DFT results

We ran GGA-PBE on ordered RbCl<sub>0.5</sub>Br<sub>0.5</sub> in P4/mmm and found that its V/N is 34.4 Å³/atom.
We ran GGA-PBEsol on ZrSiN<sub>2</sub>O in Cc and found that its V/N is 15.3 Å³/atom.
When ordered Al<sub>0.75</sub>In<sub>0.25</sub>Se in P1 is calculated with PET-OMat-S+D3(BJ) (machine-learned potential), the V/N is 25.5 Å³/atom.
When Mn2P2As3Br2Cl in Cm is calculated with rev-vdW-DF2, the V/N is 22.1 Å³/atom.
When ordered InGa0.5Al0.5S3 in R3, rhombohedral is calculated with PET-OMat-S (machine-learned potential), the V/N is 20.4 Å³/atom.
When KCsH<sub>2</sub>F<sub>4</sub> in I422 is calculated with PBE+D3, the V/N is 17.2 Å³/atom.
When BiAlO<sub>3</sub> in R-3 is calculated with GGA-PBEsol, the V/N is 14.4 Å³/atom.
We ran rigid-ion Morse (force field) on TiZrCaBaO<sub>6</sub> in F-43m and found that its V/N is 13.2 Å³/atom.
When In<sub>2</sub>GaH<sub>9</sub> in P-3m1 is calculated with GGA-PBE, the V/N is 13.1 Å³/atom.
We ran LDA+U on anatase-type ZrO<sub>2</sub> and found that its V/N is 14.0 Å³/atom. Experiment gives ZrO2 (P21/c) a volume of 11.72 Å³/atom (diffraction).
When TiNbO4 in I-4m2 is calculated with GGA-PBEsol, the V/N is 12.1 Å³/atom.
We ran GGA-PBE on NiGe in Pmmn and found that its V/N is 13.4 Å³/atom. Experimentally, NiGe (Pnma) has a volume of 13.40 Å³/atom (diffraction).
We ran GGA-PBEsol on Au<sub>2</sub>RbCs<sub>5</sub>Ge<sub>8</sub> in Pm and found that its V/N is 34.5 Å³/atom.
We ran PW91 on half-Heusler SnNiZr in F-43m and found that its V/N is 19.4 Å³/atom. Experiment gives SnNiZr (F-43m) a volume of 19.04 Å³/atom (diffraction).
We ran PBE+D3(BJ) on brucite (MgH<sub>2</sub>O<sub>2</sub>) and found that its V/N is 8.0 Å³/atom. Measurements on it find a volume of 8.20 Å³/atom (diffraction).
When β-brass (CuZn) in Pm-3m is calculated with GGA-PBEsol, the V/N is 12.3 Å³/atom. In experiments on it, the volume is 12.77 Å³/atom (diffraction).
We ran PET-OMAD-S (machine-learned potential) on Ni<sub>2</sub>CaP<sub>2</sub> in I4/mmm and found that its V/N is 13.8 Å³/atom.
When Na6AgAuO2 in Fm-3m is calculated with r²SCAN, the V/N is 19.0 Å³/atom.
When zincblende GaN is calculated with GGA-PBEsol, the V/N is 11.4 Å³/atom. In experiments on GaN (P63mc), the volume is 11.52 Å³/atom (diffraction).
We ran r²SCAN on c-Si and found that its V/N is 20.2 Å³/atom. In the lab, it shows a volume of 20.02 Å³/atom (diffraction).
When ordered Cs<sub>0.5</sub>Rb<sub>0.5</sub>Cl in P-3m1 is calculated with GGA-PBEsol, the V/N is 37.6 Å³/atom.
When Mg<sub>4</sub>LiB<sub>3</sub>N<sub>6</sub> in Im-3m is calculated with GGA-PBEsol, the V/N is 10.3 Å³/atom.
We ran GGA-PBEsol on FeB-type PtY and found that its V/N is 21.4 Å³/atom.
When ordered W<sub>0.5</sub>Mo<sub>0.5</sub>Te<sub>2</sub> in Cm is calculated with PET-OMat-S+D3(BJ) (machine-learned potential), the V/N is 24.4 Å³/atom.
When rocksalt VO in Fm-3m is calculated with LDA, the V/N is 8.6 Å³/atom. Experiment gives it a volume of 8.74 Å³/atom (diffraction).
We ran PBE+D4 on CdHgTe2 in P-4m2 and found that its V/N is 35.4 Å³/atom.
When V<sub>2</sub>O<sub>5</sub> in Pmmn is calculated with PET-OMAD-S (machine-learned potential) (remark: doubtful: it relaxed to a cell whose proportions differ from the given one's by over 8%), the V/N is 12.8 Å³/atom. Experimentally, V2O5 (Pmmn) has a volume of 12.65 Å³/atom (diffraction).
We ran MACE-MPA-0 (machine-learned potential) on Pd4Se in P-421c and found that its V/N is 16.1 Å³/atom.
We ran revPBE on In<sub>4</sub>CuPd in I422 and found that its V/N is 21.6 Å³/atom.
When Hf2TiC3 in Cmmm is calculated with PET-MAD-S 1.6 (machine-learned potential), the V/N is 11.8 Å³/atom.
When Au<sub>3</sub>K<sub>2</sub> in Immm is calculated with PET-MAD-S 1.6 (machine-learned potential), the V/N is 27.3 Å³/atom. In experiments on Au3K2 (Immm), the volume is 27.04 Å³/atom (diffraction).
When CdI2-type PtSe<sub>2</sub> is calculated with PBE+D3(BJ), the V/N is 19.7 Å³/atom. As measured, it has a volume of 20.18 Å³/atom (diffraction).